Relaxed structures from a DFT study of I on Te's site in MoTe2 (P63/mmc)

They can include metastable forms and reference structures, such as a clean host or a free molecule. Learned potentials proposed many of the starting structures, and made any amorphous part.

A periodic cell (IMo18Te35, charge -3), relaxed in HSE06:
54
Lattice="10.6266 0 0 5.3133 9.2029 0 0 0 14.1809" pbc="T T T"
Te 8.789 0.999 1.681
Te 12.383 7.185 1.719
Te 1.782 1.045 1.816
Te 5.34 0.999 1.785
Te 3.552 4.089 1.779
Te 7.093 4.09 1.786
Te 5.28 7.185 1.838
Te 8.86 7.155 1.773
Te 10.692 4.036 1.887
Mo 10.452 1.845 3.547
Mo 3.621 2.045 3.55
Mo 7.121 2.015 3.55
Mo 5.316 5.088 3.553
Mo 8.838 5.131 3.55
Mo 12.493 5.266 3.556
Mo 10.647 8.138 3.553
Mo 7.115 8.181 3.554
Mo 14.048 8.255 3.55
Te 10.691 4.031 5.213
Te 1.781 1.048 5.283
Te 5.338 1.001 5.318
Te 3.555 4.085 5.327
Te 7.096 4.088 5.315
Te 5.278 7.185 5.267
Te 8.862 7.152 5.332
Te 8.79 1.002 5.415
Te 12.388 7.192 5.387
Te 8.82 5.11 8.79
Te 7.093 8.088 8.769
Te 7.093 2.018 8.871
Te 3.561 2.06 8.904
I 10.733 2.068 8.942
Te 5.374 5.121 8.881
Te 12.432 5.125 8.881
Te 10.584 8.148 8.92
Te 14.177 8.169 8.873
Mo 1.901 0.763 10.64
Mo 5.327 1.036 10.643
Mo 8.851 0.999 10.641
Mo 7.16 4.069 10.646
Mo 3.613 4.15 10.642
Mo 10.543 4.273 10.642
Mo 8.746 7.07 10.643
Mo 12.425 7.147 10.642
Mo 5.37 7.194 10.646
Te 10.735 2.066 12.31
Te 7.109 2.013 12.421
Te 3.54 2.063 12.384
Te 5.372 5.122 12.41
Te 12.424 5.106 12.408
Te 10.589 8.149 12.372
Te 14.181 8.182 12.415
Te 8.839 5.105 12.493
Te 7.098 8.107 12.513

A periodic cell (IMo18Te35, charge -3), relaxed in HSE06:
54
Lattice="10.6266 0 0 5.3133 9.2029 0 0 0 14.1809" pbc="T T T"
Te 5.372 0.993 1.718
Te 8.809 0.995 1.714
Te 12.4 7.208 1.713
Te 1.775 1.052 1.835
Te 3.497 4.057 1.841
Te 7.08 4.086 1.795
Te 10.658 4.068 1.841
Te 5.302 7.156 1.807
Te 8.88 7.173 1.806
Mo 3.697 1.93 3.553
Mo 10.464 1.935 3.55
Mo 7.084 1.999 3.553
Mo 5.309 5.1 3.555
Mo 8.844 5.118 3.552
Mo 12.388 5.302 3.555
Mo 7.088 8.17 3.555
Mo 10.695 8.208 3.554
Mo 14.11 8.199 3.554
Te 1.774 1.054 5.269
Te 3.497 4.056 5.267
Te 7.083 4.086 5.311
Te 10.657 4.066 5.262
Te 5.301 7.155 5.303
Te 8.881 7.171 5.301
Te 5.371 0.994 5.388
Te 8.811 0.996 5.388
Te 12.4 7.21 5.396
Te 5.387 5.131 8.818
Te 8.817 5.131 8.79
Te 7.101 8.104 8.791
Te 3.553 2.048 8.926
Te 7.088 2.031 8.883
I 10.685 2.059 8.898
Te 12.426 5.085 8.924
Te 10.614 8.15 8.892
Te 14.184 8.156 8.882
Mo 1.815 0.812 10.641
Mo 5.339 1.004 10.644
Mo 8.865 1.008 10.636
Mo 7.133 4.11 10.643
Mo 3.709 4.166 10.64
Mo 10.486 4.205 10.642
Mo 8.801 7.103 10.64
Mo 5.376 7.155 10.641
Mo 12.415 7.158 10.642
Te 7.108 2.027 12.403
Te 3.533 2.052 12.366
Te 10.687 2.058 12.353
Te 12.42 5.066 12.365
Te 10.615 8.149 12.395
Te 14.189 8.172 12.4
Te 5.386 5.13 12.464
Te 8.832 5.124 12.488
Te 7.103 8.122 12.485

A periodic cell (IMo18Te35, charge -1), relaxed in HSE06 with forces of up to 0.10 eV/Å left:
54
Lattice="10.6266 0 0 5.3133 9.2029 0 0 0 14.1809" pbc="T T T"
Te 1.772 1.016 1.773
Te 5.313 1.02 1.776
Te 8.857 1.019 1.774
Te 3.54 4.089 1.779
Te 7.083 4.087 1.777
Te 10.629 4.089 1.781
Te 5.312 7.153 1.785
Te 8.859 7.155 1.782
Te 12.399 7.158 1.774
Mo 3.536 2.037 3.55
Mo 10.626 2.034 3.547
Mo 7.082 2.041 3.55
Mo 5.311 5.099 3.554
Mo 8.848 5.105 3.552
Mo 12.396 5.115 3.553
Mo 7.083 8.175 3.553
Mo 10.629 8.175 3.551
Mo 14.16 8.176 3.551
Te 1.773 1.019 5.324
Te 5.313 1.022 5.324
Te 8.857 1.022 5.322
Te 3.54 4.085 5.325
Te 7.086 4.084 5.326
Te 10.628 4.086 5.318
Te 5.311 7.153 5.321
Te 8.861 7.155 5.323
Te 12.399 7.16 5.33
Te 8.839 5.115 8.842
Te 7.095 8.06 8.754
Te 7.091 2.013 8.87
I 10.73 2.069 8.929
Te 5.364 5.097 8.861
Te 12.428 5.17 8.852
Te 10.602 8.176 8.897
Te 14.203 8.168 8.9
Te 3.506 2.058 8.967
Mo 1.815 0.693 10.645
Mo 5.338 1.023 10.648
Mo 8.872 1.029 10.639
Mo 7.127 4.056 10.645
Mo 3.572 4.224 10.643
Mo 10.627 4.24 10.635
Mo 5.407 7.13 10.647
Mo 8.784 7.122 10.642
Mo 12.409 7.165 10.641
Te 3.479 2.061 12.329
Te 10.738 2.064 12.33
Te 7.113 2.009 12.423
Te 5.362 5.095 12.43
Te 8.858 5.107 12.438
Te 12.416 5.148 12.432
Te 10.607 8.173 12.396
Te 14.204 8.183 12.388
Te 7.104 8.074 12.531

A periodic cell (IMo18Te35, charge -1), relaxed in HSE06:
54
Lattice="10.6266 0 0 5.3133 9.2029 0 0 0 14.1809" pbc="T T T"
Te 1.772 1.017 1.775
Te 5.313 1.021 1.776
Te 8.857 1.02 1.772
Te 3.541 4.088 1.778
Te 7.085 4.088 1.78
Te 10.629 4.09 1.775
Te 5.313 7.153 1.78
Te 8.861 7.155 1.78
Te 12.402 7.159 1.773
Mo 3.538 2.038 3.549
Mo 7.083 2.039 3.55
Mo 10.624 2.039 3.545
Mo 14.166 8.177 3.549
Mo 5.309 5.104 3.552
Mo 8.854 5.105 3.551
Mo 12.395 5.112 3.551
Mo 7.083 8.172 3.551
Mo 10.629 8.176 3.55
Te 1.771 1.019 5.319
Te 5.313 1.022 5.323
Te 8.859 1.021 5.321
Te 3.539 4.085 5.323
Te 7.087 4.086 5.322
Te 10.629 4.087 5.32
Te 5.312 7.154 5.322
Te 8.862 7.155 5.322
Te 12.402 7.159 5.327
Te 7.044 2.056 8.815
Te 5.34 5.076 8.837
Te 7.126 8.089 8.791
Te 3.552 2.029 8.92
I 10.683 2.046 8.899
Te 8.823 5.118 8.86
Te 12.42 5.133 8.878
Te 10.653 8.173 8.884
Te 14.233 8.191 8.955
Mo 1.845 0.799 10.646
Mo 5.363 1.021 10.646
Mo 8.742 1.132 10.648
Mo 3.593 4.145 10.646
Mo 7.068 4.052 10.643
Mo 10.586 4.181 10.643
Mo 5.459 7.063 10.643
Mo 12.409 7.149 10.649
Mo 8.851 7.153 10.64
Te 14.247 8.2 12.349
Te 3.534 2.033 12.378
Te 10.676 2.037 12.358
Te 8.835 5.112 12.42
Te 12.411 5.113 12.417
Te 10.648 8.171 12.409
Te 7.056 2.051 12.477
Te 5.341 5.08 12.452
Te 7.126 8.105 12.486

A periodic cell (IMo18Te35, charge +1), relaxed in DD-RSH-CAM:
54
Lattice="10.6266 0 0 5.3133 9.2029 0 0 0 14.1809" pbc="T T T"
Te 1.776 1.02 1.77
Te 5.316 1.02 1.771
Te 8.857 1.02 1.77
Te 3.545 4.089 1.77
Te 7.087 4.089 1.77
Te 10.629 4.09 1.77
Te 5.316 7.156 1.771
Te 8.859 7.156 1.772
Te 12.4 7.156 1.771
Mo 3.541 2.04 3.545
Mo 7.083 2.04 3.545
Mo 10.626 2.039 3.541
Mo 5.312 5.106 3.546
Mo 8.853 5.106 3.545
Mo 12.397 5.106 3.545
Mo 7.082 8.174 3.545
Mo 10.625 8.174 3.546
Mo 14.168 8.173 3.546
Te 1.774 1.021 5.315
Te 5.316 1.022 5.319
Te 8.859 1.021 5.315
Te 3.545 4.088 5.32
Te 7.088 4.088 5.32
Te 10.63 4.087 5.316
Te 5.317 7.156 5.32
Te 8.858 7.155 5.32
Te 12.402 7.155 5.319
Te 8.847 5.124 8.847
Te 7.092 8.162 8.847
Te 10.626 8.178 8.847
Te 3.557 2.043 8.854
Te 7.067 2.042 8.856
I 10.624 2.04 8.858
Te 5.313 5.109 8.867
Te 12.405 5.122 8.852
Te 14.161 8.161 8.853
Mo 1.785 1.015 10.625
Mo 5.314 1.018 10.631
Mo 8.845 1.013 10.626
Mo 3.535 4.085 10.64
Mo 7.103 4.086 10.637
Mo 10.629 4.103 10.624
Mo 5.319 7.173 10.637
Mo 8.863 7.159 10.63
Mo 12.396 7.158 10.63
Te 3.537 2.033 12.414
Te 7.085 2.034 12.411
Te 10.624 2.039 12.4
Te 5.316 5.111 12.407
Te 8.865 5.112 12.415
Te 12.387 5.109 12.415
Te 7.092 8.181 12.413
Te 10.626 8.176 12.415
Te 14.163 8.18 12.412

A periodic cell (IMo18Te35, charge -1, net moment 2 μB), relaxed in DD-RSH-CAM with forces of up to 0.11 eV/Å left:
54
Lattice="10.6266 0 0 5.3133 9.2029 0 0 0 14.1809" pbc="T T T"
Te 1.775 1.019 1.761
Te 5.317 1.02 1.76
Te 8.858 1.019 1.76
Te 3.544 4.087 1.765
Te 7.086 4.087 1.766
Te 10.628 4.09 1.765
Te 5.316 7.154 1.769
Te 8.86 7.157 1.765
Te 12.399 7.155 1.766
Mo 3.542 2.037 3.54
Mo 7.083 2.037 3.541
Mo 10.625 2.037 3.536
Mo 5.311 5.103 3.544
Mo 8.852 5.109 3.543
Mo 12.397 5.106 3.543
Mo 7.085 8.174 3.542
Mo 10.626 8.176 3.542
Mo 14.167 8.174 3.542
Te 1.774 1.021 5.315
Te 5.317 1.022 5.322
Te 8.86 1.021 5.315
Te 3.545 4.084 5.319
Te 7.087 4.084 5.319
Te 10.628 4.086 5.314
Te 5.317 7.154 5.317
Te 8.86 7.157 5.32
Te 12.4 7.156 5.32
Te 5.309 5.124 8.827
Te 12.44 5.148 8.829
Te 8.809 5.157 8.828
Te 7.069 8.118 8.815
Te 14.169 8.108 8.795
Te 3.544 2.039 8.901
Te 7.103 2.042 8.916
I 10.626 2.083 8.909
Te 10.624 8.173 8.885
Mo 8.861 0.829 10.637
Mo 1.794 0.869 10.636
Mo 5.318 1.017 10.642
Mo 3.584 4.149 10.636
Mo 7.048 4.172 10.635
Mo 10.63 4.291 10.636
Mo 5.299 7.149 10.634
Mo 8.815 7.155 10.634
Mo 12.439 7.156 10.634
Te 10.626 2.082 12.334
Te 3.523 2.046 12.382
Te 7.124 2.05 12.369
Te 5.311 5.123 12.443
Te 8.816 5.146 12.44
Te 12.434 5.136 12.443
Te 7.069 8.133 12.45
Te 10.623 8.17 12.393
Te 14.169 8.121 12.473

A periodic cell (IMo18Te35, net moment 1 μB), relaxed in DD-RSH-CAM with forces of up to 0.14 eV/Å left:
54
Lattice="10.6266 0 0 5.3133 9.2029 0 0 0 14.1809" pbc="T T T"
Te 1.772 1.021 1.765
Te 5.313 1.022 1.767
Te 8.855 1.021 1.765
Te 3.541 4.09 1.768
Te 7.083 4.09 1.768
Te 10.627 4.091 1.767
Te 5.312 7.157 1.769
Te 8.856 7.157 1.77
Te 12.397 7.158 1.767
Mo 3.537 2.04 3.542
Mo 7.08 2.04 3.542
Mo 10.622 2.039 3.538
Mo 5.308 5.106 3.544
Mo 8.85 5.107 3.543
Mo 12.393 5.109 3.543
Mo 7.079 8.175 3.543
Mo 10.623 8.176 3.543
Mo 14.163 8.175 3.543
Te 1.771 1.022 5.313
Te 5.313 1.023 5.317
Te 8.856 1.023 5.313
Te 3.541 4.088 5.317
Te 7.084 4.088 5.318
Te 10.627 4.088 5.313
Te 5.312 7.156 5.317
Te 8.856 7.157 5.316
Te 12.398 7.158 5.319
Te 5.324 5.108 8.846
Te 8.819 5.129 8.825
Te 7.087 8.113 8.807
Te 3.558 2.036 8.883
Te 7.079 2.035 8.864
I 10.667 2.055 8.867
Te 12.411 5.131 8.864
Te 10.613 8.168 8.858
Te 14.169 8.163 8.864
Mo 1.823 0.878 10.634
Mo 5.33 1.006 10.633
Mo 8.86 1.014 10.624
Mo 3.579 4.123 10.636
Mo 7.093 4.09 10.635
Mo 10.573 4.19 10.632
Mo 8.833 7.143 10.63
Mo 5.333 7.151 10.634
Mo 12.394 7.167 10.632
Te 3.543 2.038 12.393
Te 7.1 2.029 12.404
Te 10.676 2.057 12.365
Te 5.325 5.108 12.425
Te 8.836 5.121 12.437
Te 12.404 5.117 12.408
Te 10.614 8.167 12.409
Te 14.173 8.182 12.401
Te 7.089 8.129 12.454

A periodic cell (IMo18Te35, charge -3), relaxed in DD-RSH-CAM with forces of up to 0.13 eV/Å left:
54
Lattice="10.6266 0 0 5.3133 9.2029 0 0 0 14.1809" pbc="T T T"
Te 8.836 1.013 1.738
Te 8.865 7.17 1.745
Te 1.781 1.02 1.778
Te 5.315 1.012 1.772
Te 3.542 4.085 1.756
Te 7.087 4.077 1.779
Te 10.645 4.094 1.818
Te 5.308 7.159 1.812
Te 12.388 7.164 1.755
Mo 3.555 2.048 3.549
Mo 10.57 1.982 3.549
Mo 8.834 5.143 3.549
Mo 7.099 2.019 3.554
Mo 5.31 5.077 3.555
Mo 12.444 5.149 3.557
Mo 7.121 8.17 3.557
Mo 10.614 8.159 3.554
Mo 14.125 8.207 3.551
Te 1.781 1.026 5.32
Te 5.31 1.012 5.332
Te 7.093 4.076 5.326
Te 10.641 4.092 5.288
Te 5.304 7.157 5.3
Te 8.837 1.012 5.361
Te 3.542 4.08 5.352
Te 8.869 7.161 5.36
Te 12.391 7.168 5.353
Te 8.818 5.124 8.771
Te 7.098 8.09 8.754
Te 7.092 2.011 8.862
Te 3.555 2.055 8.91
Te 5.385 5.126 8.889
Te 12.434 5.116 8.884
Te 10.593 8.148 8.922
Te 14.17 8.168 8.859
I 10.726 2.074 8.95
Mo 1.888 0.744 10.639
Mo 5.333 1.039 10.644
Mo 8.838 0.986 10.642
Mo 7.184 4.065 10.645
Mo 3.631 4.153 10.639
Mo 10.513 4.288 10.637
Mo 8.738 7.073 10.641
Mo 12.437 7.143 10.641
Mo 5.378 7.216 10.641
Te 10.724 2.071 12.31
Te 7.108 2.006 12.432
Te 3.529 2.057 12.378
Te 5.383 5.127 12.396
Te 12.423 5.091 12.4
Te 10.595 8.145 12.37
Te 14.177 8.179 12.424
Te 8.834 5.116 12.502
Te 7.102 8.109 12.525

A periodic cell (IMo18Te35, charge -3, net moment 2 μB), relaxed in DD-RSH-CAM with forces of up to 0.13 eV/Å left:
54
Lattice="10.6266 0 0 5.3133 9.2029 0 0 0 14.1809" pbc="T T T"
Te 5.359 0.998 1.73
Te 8.851 1.016 1.742
Te 12.404 7.199 1.732
Te 1.771 1.019 1.792
Te 3.499 4.062 1.821
Te 7.076 4.082 1.788
Te 10.623 4.091 1.787
Te 5.305 7.152 1.785
Te 8.874 7.169 1.784
Mo 10.562 2.01 3.546
Mo 3.632 1.937 3.55
Mo 7.093 2.008 3.551
Mo 5.301 5.106 3.553
Mo 8.846 5.121 3.551
Mo 12.353 5.23 3.552
Mo 7.085 8.161 3.553
Mo 10.666 8.196 3.551
Mo 14.15 8.196 3.55
Te 1.768 1.022 5.305
Te 3.498 4.06 5.282
Te 7.078 4.081 5.314
Te 10.625 4.089 5.311
Te 5.304 7.152 5.32
Te 8.877 7.168 5.32
Te 5.36 0.998 5.373
Te 8.854 1.016 5.353
Te 12.405 7.2 5.37
Te 8.806 5.127 8.741
Te 7.093 8.123 8.733
Te 14.196 8.165 8.838
Te 3.562 2.037 8.917
Te 7.106 2.027 8.866
I 10.709 2.059 8.939
Te 12.43 5.085 8.922
Te 5.394 5.151 8.855
Te 10.577 8.113 8.954
Mo 1.837 0.766 10.642
Mo 5.372 1.032 10.646
Mo 8.854 0.971 10.641
Mo 7.178 4.103 10.644
Mo 3.706 4.154 10.644
Mo 10.442 4.245 10.643
Mo 8.655 7.055 10.641
Mo 5.395 7.231 10.641
Mo 12.492 7.173 10.646
Te 10.695 2.056 12.338
Te 10.578 8.113 12.339
Te 3.539 2.04 12.375
Te 7.123 2.025 12.424
Te 12.423 5.062 12.373
Te 5.397 5.155 12.429
Te 14.204 8.18 12.446
Te 8.822 5.122 12.538
Te 7.092 8.142 12.545

A periodic cell (IMo18Te35, charge -1), relaxed in DD-RSH-CAM with forces of up to 0.11 eV/Å left:
54
Lattice="10.6266 0 0 5.3133 9.2029 0 0 0 14.1809" pbc="T T T"
Te 1.773 1.016 1.768
Te 5.314 1.02 1.771
Te 8.856 1.019 1.769
Te 3.54 4.09 1.776
Te 7.083 4.088 1.772
Te 10.629 4.089 1.778
Te 5.312 7.153 1.781
Te 8.86 7.156 1.778
Te 12.399 7.159 1.769
Mo 3.536 2.036 3.549
Mo 7.082 2.042 3.55
Mo 10.625 2.033 3.547
Mo 5.311 5.098 3.554
Mo 8.848 5.105 3.552
Mo 12.396 5.117 3.554
Mo 7.083 8.175 3.553
Mo 10.63 8.175 3.551
Mo 14.16 8.175 3.551
Te 1.773 1.02 5.328
Te 5.314 1.023 5.328
Te 8.857 1.022 5.326
Te 3.54 4.085 5.329
Te 7.087 4.084 5.33
Te 10.628 4.086 5.322
Te 5.311 7.153 5.325
Te 8.861 7.156 5.327
Te 12.4 7.161 5.335
Te 7.094 8.061 8.749
Te 8.838 5.117 8.838
Te 12.427 5.167 8.849
Te 7.091 2.013 8.866
I 10.729 2.067 8.929
Te 5.363 5.098 8.856
Te 10.604 8.175 8.89
Te 14.201 8.167 8.895
Te 3.509 2.055 8.961
Mo 1.815 0.698 10.645
Mo 5.339 1.02 10.648
Mo 8.872 1.028 10.639
Mo 7.127 4.059 10.645
Mo 3.574 4.22 10.643
Mo 10.624 4.237 10.636
Mo 5.406 7.133 10.647
Mo 8.786 7.128 10.642
Mo 12.408 7.164 10.641
Te 3.483 2.058 12.334
Te 10.735 2.063 12.337
Te 7.113 2.01 12.427
Te 5.361 5.097 12.434
Te 8.857 5.109 12.441
Te 12.415 5.144 12.435
Te 10.609 8.172 12.403
Te 14.203 8.182 12.392
Te 7.103 8.077 12.534

A periodic cell (IMo18Te35, atomic moments summing to 0.9 μB), relaxed in r2SCAN+rVV10:
54
Lattice="10.6266 0 0 5.3133 9.2029 0 0 0 14.1809" pbc="T T T"
Te 1.772 1.021 1.755
Te 5.316 1.021 1.757
Te 8.855 1.02 1.755
Te 3.543 4.087 1.758
Te 7.086 4.088 1.759
Te 10.626 4.09 1.76
Te 5.316 7.155 1.761
Te 8.857 7.159 1.757
Te 12.397 7.155 1.762
Mo 10.62 2.036 3.548
Mo 3.537 2.039 3.552
Mo 7.081 2.038 3.552
Mo 5.308 5.103 3.553
Mo 8.849 5.111 3.554
Mo 12.394 5.104 3.554
Mo 7.082 8.176 3.552
Mo 10.62 8.175 3.553
Mo 14.164 8.175 3.553
Te 1.771 1.022 5.343
Te 5.316 1.022 5.347
Te 8.857 1.021 5.344
Te 3.544 4.086 5.346
Te 7.086 4.087 5.346
Te 10.626 4.087 5.342
Te 5.318 7.155 5.344
Te 8.857 7.159 5.349
Te 12.398 7.155 5.345
Te 3.534 2.026 8.846
Te 8.826 5.139 8.83
Te 12.397 5.109 8.832
Te 14.144 8.105 8.783
Te 7.076 2.036 8.89
I 10.574 2.046 8.853
Te 5.281 5.104 8.856
Te 7.065 8.158 8.853
Te 10.624 8.175 8.856
Mo 8.824 0.839 10.644
Mo 1.772 1.007 10.636
Mo 5.292 1.018 10.643
Mo 3.514 4.068 10.649
Mo 7.076 4.145 10.645
Mo 10.626 4.18 10.641
Mo 12.422 7.138 10.639
Mo 5.262 7.163 10.643
Mo 8.853 7.151 10.641
Te 3.514 2.019 12.446
Te 7.093 2.039 12.407
Te 10.563 2.045 12.388
Te 5.284 5.105 12.435
Te 7.062 8.173 12.426
Te 10.622 8.172 12.429
Te 8.836 5.125 12.454
Te 12.383 5.103 12.457
Te 14.143 8.118 12.499
